Within r2SCAN, at 300 K with vibrations, orthorhombic B4 Fe4 Zn1 (Immm) is found to have a volume at 300 K with vibrations by r2SCAN of 8.82 Å³ per atom.
LiSmSe2 (P3m1) was studied in PBEsol, where its energy to lift an f electron into the empty bands, in the Hubbard-I limit equals 6.5 eV.
Within r2SCAN+rVV10, Ca<sub>2</sub>AsI (R-3m, #166) is found to have a density of 3.85 g/cm³, an energy above competing phases of -60 meV/atom and a cohesive energy of 3.89 eV/atom.
NbGa<sub>2</sub>Al intermetallic (I-4m2, #119) was studied in PBEsol, where its computed band gap equals 0.00 eV.
Within r2SCAN, of the electrons alone, at long wavelengths, LuAsO4 (I41/amd) is found to have a refractive index of 1.850 and a birefringence of 0.120.
Within r2SCAN+rVV10, KCu<sub>6</sub>S<sub>2</sub> (potassium copper sulfide) (I4/mmm, #139) is found to have a formation energy of -0.38 eV per atom.
Ti<sub>3</sub>Al intermetallic (P6<sub>3</sub>/mmc, #194) was studied in r2SCAN, where its volume equals 16.6 Å³ per atom. Experimentally, Ti3Al (P63/mmc) has a volume of 16.72 Å³/atom (300 K, diffraction).
YRuSi (Pnma) was studied in PBEsol, where its net magnetic moment equals 0.00 μB per atom.
CrBe<sub>4</sub>C<sub>3</sub> (chromium beryllium carbide) (R-3m, #166) was studied in time-dependent LDA, where its main peak of electron energy loss by TDDFT equals 23.9 eV.
NaCu<sub>4</sub>S<sub>3</sub> (sodium copper sulfide) (Cmcm, #63) was studied in PBE, where its net magnetic moment equals 0.00 μB per atom.
Rb2Ge2O5 (Cc) was studied in HSE06, where its computed band gap equals 4.70 eV.
Within r2SCAN with spin-orbit coupling, Tl<sub>2</sub>HgI<sub>4</sub> (thallium mercury iodide) (I-42m, #121) is found to have a band gap with spin-orbit coupling in r2SCAN of 1.54 eV.
Within rev-vdW-DF2, SbAsO<sub>4</sub> (P2<sub>1</sub>/m, #11) is found to have a volume of 15.0 Å³ per atom. Experimentally, it has a volume of 14.65 Å³/atom (diffraction).
K2NbO3(OH) (Cc) was studied in r2SCAN, where its formation energy equals -2.29 eV per atom.
CuPt-type In<sub>0.5</sub>Al<sub>0.5</sub>P was studied in r2SCAN+rVV10, averaged at 300 K, where its mean hole mass equals 0.47 mₑ.
Fe<sub>2</sub>BeSi (iron beryllium silicide) (I4/mmm, #139) was studied in r2SCAN, from the Fermi surface, where its mean plasma frequency equals 5.56 eV.
Pb<sub>2</sub>KSbTe<sub>4</sub> (P6<sub>3</sub>/mmc, #194) was studied in r2SCAN+rVV10, where its computed least direct gap equals 0.76 eV.
NaBaAlH<sub>6</sub> (sodium barium aluminum hydride) (F-43m, #216) was studied in DD-r2SCANH with spin-orbit coupling, where its excess of the least direct gap over the band gap by DD-r2SCANH equals 0.16 eV.
BaGa4O7 (C2/c) was studied in r2SCAN+rVV10, where its density equals 4.93 g/cm³, its energy above competing phases equals 45 meV/atom and its cohesive energy equals 5.19 eV/atom.
Within PBEsol, Th3InN (Pm-3m) is found to have a resistivity at 300 K of a square wire 8 nm wide of 34.7 μΩ cm.
Within AMSET in r2SCAN with spin-orbit coupling, half-Heusler IrHfSb (temperature: 300, carriers: electrons, doping: 19) is found to have a mobility of electrons at 300 K by AMSET of 341 cm²/(V s), a Seebeck coefficient with 10¹⁹ electrons per cm³ at 300 K by AMSET of -139 μV/K and a peak power factor with electrons at 300 K by AMSET of 9.8 μW/(cm K²).
Within r2SCAN, Zn<sub>5</sub>Mg<sub>13</sub>Te<sub>6</sub>O<sub>36</sub> (P1, #1) is found to have a density-of-states mass of the electrons of 0.39 mₑ, an electron mass in the lightest direction of 0.39 mₑ, an electron mass in the heaviest direction of 0.41 mₑ, an electrons' distance to the next band at their edge of 1.23 eV, a density-of-states mass of the holes of 5.21 mₑ and a hole mass in the lightest direction of 3.34 mₑ.
Within r2SCAN, Pd6Si2P (P-62m) is found to have a share of sunlight that a flat surface absorbs of 44 %, a plasmonic quality −ε1/ε2 at 532 nm of 0.25, a reflectance at 532 nm of 59 %, a transmittance of daylight through a film 10 nm thick of 19 % and a contrast of the reflectance between polarisations at 532 nm of 3 points.
Zr<sub>6</sub>PdSb<sub>2</sub> (zirconium palladium antimonide) (P-62m, #189) was studied in isotropic Eliashberg theory in PBEsol, where its superconducting temperature by isotropic Eliashberg theory equals 0.2 K.
Within r2SCAN, Li<sub>3</sub>AlF<sub>6</sub> (lithium aluminum fluoride) (R3, #146) is found to have an electronic permittivity of 1.95, a lowest optical vibration at Γ of 165 cm⁻¹ and a highest vibration at Γ, with the longitudinal shift of 729 cm⁻¹.
LiBa<sub>2</sub>CuAs<sub>2</sub> (lithium barium copper arsenide) (Pmma, #51) was studied in r2SCAN, where its volume equals 26.1 Å³ per atom.
AlCuSbCl (Pmm2, #25) was studied in HSE06, where its density equals 3.98 g/cm³.
LaSBr (P2<sub>1</sub>/c, #14) was studied in r2SCAN+D4, where its lowest optical vibration at Γ equals 44 cm⁻¹ and its highest vibration at Γ, with the longitudinal shift equals 327 cm⁻¹.
YRhSi2 (Cmcm) was studied in linear response in PBEsol, where its electron-phonon coupling λ equals 0.65.
SrH<sub>3</sub>F<sub>5</sub> (Cmce, #64) was studied in HSE06, where its computed band gap equals 9.60 eV.
Within r2SCAN, HfTaNb<sub>4</sub> intermetallic (Pm, #6) is found to have a net magnetic moment of 0.00 μB per atom.
Within r2SCAN, BaGe (barium germanide) (Cmcm, #63) is found to have a share of sunlight that a flat surface absorbs of 60 %, a plasmonic quality −ε1/ε2 at 532 nm of 0.00, a reflectance at 532 nm of 40 %, a transmittance of daylight through a film 10 nm thick of 33 % and a contrast of the reflectance between polarisations at 532 nm of 19 points.